First-principles data

| Crystal | Symmetry | Case | Theory | Atomic volume [Å3/atom] | experimental value |
|---|---|---|---|---|---|
| InAl$_2$N$_3$ | Cmc2$_1$, orthorhombic | +2% equibiaxial strain in (001) | DFT-PBE | 12.5 | - |
| MgAgN | F$\bar{4}$3m, cubic | - | DFT-PBEsol | 13.5 | - |
| HfNb$_5$N$_6$ | P$\bar{6}$m2, hexagonal | - | DFT-r2SCAN | 11.0 | - |
| Mo$_5$Ag | P2/m, monoclinic | -1% [001] uniaxial strain | DFT-PBE | 16.1 | - |
| MnAs2O6 | P-31m | - | PET-OMat-S (machine-learned potential) | 11.0 | - |
| mawbyite (H$_2$PbFe$_2$As$_2$O$_{10}$) | - | -1% equibiaxial strain in (100) | PET-OMat-S (machine-learned potential) | 11.9 | unstrained H2PbFe2As2O10 (C2/m): volume 11.50 Å³/atom (diffraction) |
| Ga$_3$PAsSb | Imm2, orthorhombic | - | DFT-r2SCAN | 23.8 | - |
| NaNiVF$_6$ | P4$_2$nm, tetragonal | - | PBE+U | 12.6 | - |